Formula, Space group, Case, Method, Calculated energy band gap [eV], experiment
ZrC2O6, C222, under 1.5 GPa pressure, DFT (PBEsol), 2.7, -
Fe2Co2Ni, R3m, at the lattice parameters of Fe2Co2Pt, DFT (r2SCAN), 0.0, -
rock-salt CsCl, -, -, GW (G₀W₀@PBE), 7.4, CsCl (Pm-3m): band gap = 8.3 eV
CdI2, -, "atomically thin sheet, strained +3% along both in-plane axes", DFT (r2SCAN), 3.0, -
wurtzite InAs, P63mc, -, hybrid DFT (HSE06), 0.2, "InAs (wurtzite, P63mc): band gap = 0.44 eV (nanostructure, 300 K, polarized photocurrent spectroscopy)"
GaAlNP, Pmm2, "biaxial ε∥ = -0.5%, (010) plane", rVV10, 0.0, -
Ga5Al3Se6S2, P3m1, "ε_biax = +2% in the (0001) plane, all other strains zero", PBE+D3(BJ), 0.7, -
Zn4Te2SSe, Amm2, under 4 GPa pressure, HSE06@PBE, 1.9, -